DFT results

SevenNet-0 (machine-learned potential) gives LaO3Sc (P3m1) a volume of 14.3 Å³ per atom. When LaO3Sc (Pnma) is measured, the volume is 13.31 Å³/atom (diffraction). rev-vdW-DF2 predicts that GeSb2SeTe3 (R3m) (remark: doubtful) has a density of states within about 0.2 eV of the Fermi level of 0.248 states/eV per atom. DFT (PBEsol) predicts that TiMo2SnSe8 (C2/m) has a volume of 22.3 Å³ per atom. PW91 predicts that SrSnZr2O6 (Pmm2) has an electron effective mass of 0.78 electron masses. DFT (PBEsol) predicts that Br5K2Na3 (I4/mmm) (cell parameters taken from K2Na3Cl5) has a mean distance to the nearest neighbour of 2.830 Å and a mean distance from the Br site to its 6 nearest neighbours of 2.954 Å. PW91 predicts that GaN has a volume of 12.1 Å³ per atom. Experimentally, GaN (P63mc) has a volume of 11.52 Å³/atom (diffraction). SevenNet-l3i5 (machine-learned potential) predicts that Fe2MnNi5Pt4 (Pmm2) ((100)-plane biaxial strain: -2%) has a volume of 12.6 Å³ per atom. DFT (PBEsol) predicts that BiNaO3 (R-3c) has a formation energy of -1.15 eV per atom.